DFT (LDA) run on LaNiSnH2 [P63/mmc], -1.5% uniaxial strain along [0001] finished: mean density of states in a window of roughly ±0.2 eV centred on EF = 0.357 states/eV per atom
DFT (PBEsol) run on Nd2AgGa [P4/mmm], at 6 GPa finished: mean density of states in a window of roughly ±0.2 eV centred on EF = 2.616 states/eV per atom, spin polarisation in the vicinity of the Fermi level = 76.74 %, maximum atom-resolved spin moment = 3.143 μB
DFT (PBE) run on Ag3Co3Sn2 [R-3m] finished: mean density of states in a window of roughly ±0.2 eV centred on EF = 0.759 states/eV per atom, spin polarisation in the vicinity of the Fermi level = -54.56 %, maximum atom-resolved spin moment = 1.672 μB
DFT (PBEsol) run on WS3 [Pm-3m], at 4 GPa finished: mean density of states in a window of roughly ±0.2 eV centred on EF = 0.600 states/eV per atom, mean Fermi speed = 5.754 10⁵ m/s, enthalpy with the P6/mmm phase taken as zero = -18.90 meV atom⁻¹
DFT (PBEsol) run on lead iron tantalate (Pb2FeTaO6) [Pmm2], +1% biaxial strain in the (010) plane (remark: not the ground state) finished: mean density of states in a window of roughly ±0.2 eV centred on EF = 0.211 states/eV per atom, spin polarisation in the vicinity of the Fermi level = -54.15 %, maximum atom-resolved spin moment = 3.604 μB [lab value: unstrained Pb2FeTaO6 (alloy, R3m): ordered moment 3.08 μB (for Fe, 10 K, neutron powder diffraction)]
rSCAN run on Li2AuGa [F-43m] finished: mean density of states in a window of roughly ±0.2 eV centred on EF = 0.283 states/eV per atom, mean Fermi speed = 10.81 10⁵ m/s
DFT (PBE) run on CoMo [Pm-3m] finished: mean density of states in a window of roughly ±0.2 eV centred on EF = 1.422 states/eV per atom, spin polarisation in the vicinity of the Fermi level = -18.42 %, maximum atom-resolved spin moment = 1.548 μB
DFT (r2SCAN) run on Zr2NbN3 [P-3m1] finished: mean density of states in a window of roughly ±0.2 eV centred on EF = 0.344 states/eV per atom
DFT (r2SCAN) run on Mn5FeSn2 [Amm2], +1.2% biaxial strain in the (010) plane finished: mean density of states in a window of roughly ±0.2 eV centred on EF = 0.835 states/eV per atom, spin polarisation in the vicinity of the Fermi level = -33.97 %, maximum atom-resolved spin moment = 3.149 μB
DFT (r2SCAN) run on YHg [Pm-3m] finished: mean density of states in a window of roughly ±0.2 eV centred on EF = 0.754 states/eV per atom, mean Fermi speed = 4.853 10⁵ m/s
DFT (PBE) run on PbGeNAs [P3m1] finished: mean density of states in a window of roughly ±0.2 eV centred on EF = 0.333 states/eV per atom
DFT (PBEsol) run on GST124 (GeSb2Te4) [R-3m], -1.5% uniaxial strain along [1-100] finished: mean density of states in a window of roughly ±0.2 eV centred on EF = 0.334 states/eV per atom, energy relative to the unstrained structure = 0.859 meV atom⁻¹, uniaxial stress (+ tensile, − compressive) = -0.592 GPa